First-principles data

Formula & Symmetry & System & Method & Average volume per atom [Å^3/atom] & experimental value \\
\hline
SiO2 & P6322 & - & MACE-MPA-0 (machine-learned potential) & 16.3 & SiO2 (P3121): volume = 12.58 Å³/atom (diffraction) \\
tetragonal Pb5S2SeTe2 & I4mm & at a pressure of 2 GPa & r2SCAN meta-GGA & 29.7 & - \\
monoclinic Fe2Pd5 & C2/c & - & DFT (PBEsol) & 13.9 & - \\
TiIr & P4/mmm & -2.4% uniaxial strain along [001] & vdW-DF-cx & 14.6 & unstrained TiIr (P4/mmm): volume = 14.74 Å³/atom (diffraction) \\
tetragonal Ti10Mn8FeNi & I4/mmm & - & DFT (PBEsol) & 12.7 & - \\
GeI3 & R-3 & at 8 GPa & r²SCAN+D3(BJ) & 30.6 & - \\
tetragonal Ti4CoCu3 & I4mm & - & HSE06 hybrid DFT & 13.9 & - \\
orthorhombic Rh3Pt4 & Immm & - & DFT (PBEsol) & 14.4 & - \\